First-principles data

We ran DFT (r2SCAN) on Sc3As2Se (space group Immm, No. 71) and found that its C11 is 170 GPa, its C12 is 32.0 GPa, its C13 is 69.3 GPa, its C22 is 211 GPa, its C23 is 32.0 GPa and its C33 is 167 GPa. When Sc3SiN2 (space group P63/mmc, No. 194) is calculated with DFT (r2SCAN), the EFG tensor eigenvalue Vzz for Si is -9.40 ×10²¹ V/m², the (Vxx − Vyy)/Vzz at the Si site is 0.00, the EFG tensor eigenvalue Vzz for N is 0.32 ×10²¹ V/m², the (Vxx − Vyy)/Vzz at the N site is 0.00, the modulus of the nitrogen nuclear quadrupole coupling e²Qq/h is 0.159 MHz and the N NQR frequency ν_NQR (highest line) is 0.119 MHz. We ran r²SCAN + spin-orbit coupling on Li3AlSiO5 (space group Pna21) and found that its magnitude of the valence-band spin splitting is 0.00 meV and its spin-orbit-induced spin splitting in the conduction band is 0.00 meV. When KNaI2 (space group R-3m, No. 166) is calculated with r²SCAN+rVV10, the ΔE(VB1–VB2) is 0.00 eV. When Ba2Ag2Al3 (space group C2/m, No. 12) is calculated with DFT (r2SCAN), the bare Drude plasma energy is 3.41 eV, the minimum Drude plasma frequency over polarization directions is 1.56 eV, the lowest plasmon energy is 9.13 eV, the Q_LSP (−ε′/ε″) at 633 nm is 0.45, the total solar absorptance of an opaque surface is 44 % and the light transmittance τv of a 10 nm layer is 45 %. We ran r²SCAN+rVV10 on Ba4TaAs4 (space group P42/nmc) and found that its nearest-neighbour Ta–As distance is 2.48 Å and its nearest-neighbour Ba–As distance is 3.36 Å. We ran DFT (r2SCAN) on CaLaY2In4 (space group R-3m, No. 166) and found that its density of states at the Fermi level is 0.47 per eV per atom. We ran hybrid DFT (HSE06) on SrPb2CrF8 (space group P-1, No. 2) and found that its theoretical band gap Eg is 3.79 eV. We ran DFT (r2SCAN) on Ru2CrSb (space group Fm-3m, No. 225) and found that its unsigned on-site spin magnetic moment (Ru, w/ SOC) is 0.17 μ_B and its unsigned on-site spin magnetic moment (Cr, w/ SOC) is 3.03 μ_B. We ran DFT (r2SCAN) on BaCuF6 (space group R-3m, No. 166) and found that its density of states at the Fermi level is 0.36 per eV per atom. We ran r²SCAN+rVV10 on La6AuAs5 (space group C2/m, No. 12) and found that its shear modulus of elasticity is 35.3 GPa, its Young's modulus of elasticity is 90.6 GPa, its Poisson ratio is 0.28, its D_calc is 6.61 g/cm^3, its bulk modulus is 69.5 GPa and its universal elastic anisotropy (AU) is 1.2. When recoil-free γ-ray resonance absorption by tin-119 in Ca2MgSn3Te6 (space group C2/m, No. 12) is calculated with r²SCAN+rVV10, the mean isomer shift δ with respect to CaSnO3 or SnO2 is 3.77 mm/s. When BaCo3O6 (space group C2/m) is calculated with r²SCAN+U, the asymptotic Curie temperature is -24 K. We ran DFT (r2SCAN) on VMo2Al (space group P42/mmc, No. 131) and found that its modulus of the molybdenum nuclear quadrupole coupling e²Qq/h is 6.49 MHz, its Mo NQR frequency ν_NQR (highest line) is 1.93 MHz, its EFG tensor eigenvalue Vzz for Al is 0.45 ×10²¹ V/m², its (Vxx − Vyy)/Vzz at the Al site is 0.60, its modulus of the aluminum nuclear quadrupole coupling e²Qq/h is 1.59 MHz and its Al NQR frequency ν_NQR (highest line) is 0.448 MHz. When MgAlH5 (space group C2221, No. 20) is calculated with r²SCAN shifted to the HSE06 gap, the long-wavelength index of refraction is 1.95, the ε_inf is 3.79, the index of refraction n for 589 nm light is 2.00, the long-wavelength birefringence is 0.054, the birefringence (λ = 589 nm) is 0.061 and the Abbe's number is 25. When PbYAgS3 (space group C2/m, No. 12) is calculated with r²SCAN shifted to the HSE06 gap, the refractive index n for 589 nm light polarised at 3° to the c axis is 2.96, the RI at 589 nm (along b) is 3.10 and the refractive index at 589 nm for light polarized almost perpendicular to the bc plane is 3.32. We ran DFT (r2SCAN) on Bi2CmO4At (space group P4/mmm, No. 123) and found that its total moment μ_tot is 0.00 μB per formula unit. We ran DFT (r2SCAN) on Na2In2RhO6 (space group C2/m, No. 12) and found that its nearest-neighbour Rh–O distance is 2.02 Å, its nearest-neighbour In–O distance is 2.17 Å and its nearest-neighbour Na–O distance is 2.38 Å. When SrNi2Zn (space group R3m, No. 160) is calculated with DFT (r2SCAN), the density of states at the Fermi level is 0.74 per eV per atom. When rock-salt GeSe is calculated with GW (G₀W₀@HSE06), the theoretical smallest direct band-gap energy Eg,dir is 0.16 eV, the QP weight at the VBM is 0.76 and the CBM quasiparticle weight Z is 0.77. Measurements on GeSe (Pnma) find a smallest direct gap of 1.15 eV (single crystal, room-temperature absorption). We ran r²SCAN+rVV10 on CuZn2SnSe4 (space group I-42m, No. 121) and found that its ⟨q_Bader⟩(Cu) is 0.42 e, its ⟨q_Bader⟩(Zn) is 0.81 e, its ⟨q_Bader⟩(Sn) is 1.01 e and its ⟨q_Bader⟩(Se) is -0.76 e. We ran r²SCAN+U on Na3Fe2PdO6 (space group C2/m, No. 12) and found that its EFG tensor eigenvalue Vzz for Fe is 3.71 ×10²¹ V/m² and its (Vxx − Vyy)/Vzz at the Fe site is 0.59. When Rb3CdH5 (space group I4/mcm) is calculated with DFT (r2SCAN), the EFG tensor eigenvalue Vzz for Cd is -2.50 ×10²¹ V/m² and the (Vxx − Vyy)/Vzz at the Cd site is 0.00. We ran DFT (r2SCAN) on Mg2In3Bi (space group P-1, No. 2) and found that its per-atom electron population of the occupied In(5s) states is 1.3, its band center ε_5s − EF of occupied In states is -5.05 eV, its per-atom electron population of the occupied In(5p) states is 2.1, its band center ε_5p − EF of occupied In states is -3.07 eV, its per-atom electron population of the occupied Bi(6s) states is 1.9 and its band center ε_6s − EF of occupied Bi states is -11.14 eV.